First-principles data

Q: What does r2SCAN+rVV10 give for Mo3Te4S2 (P3m1)?
A: The volume per atom is 23.5 Å3/atom.

Task: estimate the r²SCAN result for La3NiPt2In3 (P-62m).
Answer: volume per atom 23.5 Å3/atom

Q: What does r²SCAN give for TbCu2Ge2 (I4/mmm)?
A: The volume per atom is 16.7 Å3/atom.

Task: estimate the r2SCAN+rVV10 result for Tl2NpTe3 (C2/m).
Answer: volume per atom 35.5 Å3/atom

Task: estimate the r²SCAN result for Ba2CuGa3Al4 (P-4m2).
Answer: volume per atom 22.1 Å3/atom

Q: What does r²SCAN give for Remeika phase Tb3Co4Sn13?
A: The volume per atom is 21.4 Å3/atom.

Q: What does r2SCAN+rVV10 give for La9Sb5O5 (P4/n)?
A: The volume per atom is 26.8 Å3/atom.
Experimentally, it has a volume of 26.66 Å³/atom (diffraction).

Task: estimate the r²SCAN result for RhAgZn6 (Pmm2).
Answer: volume per atom 14.1 Å3/atom

Q: What does r²SCAN give for Eu2GeS4 (P2_1/m)?
A: The volume per atom is 24.4 Å3/atom.
In experiments on it, the volume is 24.56 Å³/atom (diffraction).

Q: What does r²SCAN give for Bi2PdAuO6 (P2_1/c)?
A: The volume per atom is 14.3 Å3/atom.

Task: estimate the r2SCAN+U result for Ag5Cr2F12 (C2/m).
Answer: volume per atom 14.3 Å3/atom

Task: estimate the r²SCAN result for RaTiTeO6 (P-31c).
Answer: volume per atom 15.7 Å3/atom